MgSbS₂I (space group C2/m) by HSE06 => formation energy -0.81 eV per atom
Ca₂OS (space group I4̄2d) by r2SCAN => formation energy -2.61 eV per atom
Si7Ge2Sn5 (space group R3m) by SOGGA11 => formation energy 0.12 eV per atom
Ca₂Sc₃GaB₄O₁₄ (space group R3) by SevenNet-0 (machine-learned potential) => formation energy -2.87 eV per atom
Sc5RuPd4 (space group P4/mmm) by r2SCAN+rVV10 => formation energy -0.89 eV per atom
YFeO₃ (space group P4mm) by r2SCAN (remark: not the ground state) => formation energy -2.63 eV per atom
BaTaP₂ (space group R3̄m) by PET-OMat-S (machine-learned potential) => formation energy -0.76 eV per atom
β-NiC₂O₄ by r2SCAN (remark: doubtful: it includes the strain energy of another functional's geometry) => formation energy -1.24 eV per atom; vs measured: formation enthalpy -1.269 eV/atom (National Bureau of Standards tables' recommended value)